Within r²SCAN, Na2Sc2NpS6 (C2/m) is found to have a mean Na Bader volume of 9.5 Å³, a mean Sc Bader volume of 10.2 Å³, a mean Np Bader volume of 18.7 Å³ and a mean S Bader volume of 32.2 Å³.

CsBaAs (Pnma) was studied in r2SCAN+rVV10 shifted to the HSE06 gap, where its refractive index n (λ → ∞) equals 2.60, its ion-clamped dielectric constant equals 6.76, its real part of the complex refractive index at 589 nm equals 3.17, its optical birefringence (λ → ∞) equals 0.071, its birefringence (λ = 589 nm) equals 0.252 and its photon energy hν at the 1 per micron onset of direct absorption equals 2.16 eV.

Within r²SCAN, SrCa4Cu2N4 (P4/ncc) is found to have a density of states effective mass for electrons of 0.83 mₑ, an effective density of states at the conduction band edge at 300 K of 1.9e+19 cm^-3, an energy difference between the first and second conduction bands of 0.17 eV, an effective mass of a hole (m*_h) of 4.7 mₑ, a valence band DOS mass of 11 mₑ and an effective density of states in the valence band at 300 K of 8.6e+20 cm^-3.

Within r²SCAN, Y2Co2Ga3 (C2/m) is found to have an average Y Bader charge of 1.57 e, an average Co Bader charge of -0.90 e and an average Ga Bader charge of -0.45 e.

C11H14N2O7S (P21) was studied in r2SCAN+rVV10, where its n(C 2p) per atom summed over filled states equals 2.6, its DOS-weighted average of E − E_VBM over occupied C 2p states equals -5.45 eV, its n(H 1s) per atom summed over filled states equals 0.7, its DOS-weighted average of E − E_VBM over occupied H 1s states equals -5.60 eV, its n(O 2p) per atom summed over filled states equals 4.7 and its DOS-weighted average of E − E_VBM over occupied O 2p states equals -3.23 eV.

Within r²SCAN, CaRh2Si (P63/mmc) is found to have a V/N of 16.7 A^3/atom.

Within r2SCAN+rVV10, C4H9CuNO3 (P21/c) is found to have an absolute value of the nuclear quadrupole coupling constant of copper of 48.5 MHz and a maximum copper nuclear quadrupole resonance (NQR) frequency of 24.3 MHz.

Within r2SCAN+rVV10, BaAgAs (P-6m2) is found to have a n(As 4p) per atom summed over filled states of 4.6 and a DOS-weighted average of E − E_VBM over occupied As 4p states of -2.38 eV.

Within r²SCAN, Dy2Te4SO14 (P-1) (remark: 4f levels left out) is found to have a theoretical direct-gap volume deformation potential a_V of 0.71 eV and an inverse volume compressibility of 51.3 GPa.

CaP2 (P21/c) was studied in r²SCAN, where its conduction-band effective mass equals 0.80 mₑ.

La4SeS3 (Pm-3m) was studied in HSE06, where its theoretical bandgap equals 0.00 eV.

Ca2CoC (I-42d) was studied in r²SCAN, where its V/N equals 22.3 A^3/atom.

Within r²SCAN, Au5Sn6 (C2/m) is found to have a mean Au Bader volume of 25.9 Å³ and a mean Sn Bader volume of 24.3 Å³.

C6H6BIO2 (P-1) was studied in r2SCAN+rVV10, where its V/N equals 11.6 A^3/atom. Experiment gives it a volume of 12.37 Å³/atom (193 K, diffraction).

Ta2PtSe4S2 (C2/m) was studied in r2SCAN+rVV10, where its mean Pt Bader volume equals 19.8 Å³, its mean Ta Bader volume equals 12.6 Å³, its mean Se Bader volume equals 25.2 Å³ and its mean S Bader volume equals 22.7 Å³.

Within r²SCAN, V3Mn2Ru (P4/mmm) is found to have a bulk elastic modulus of 117 GPa.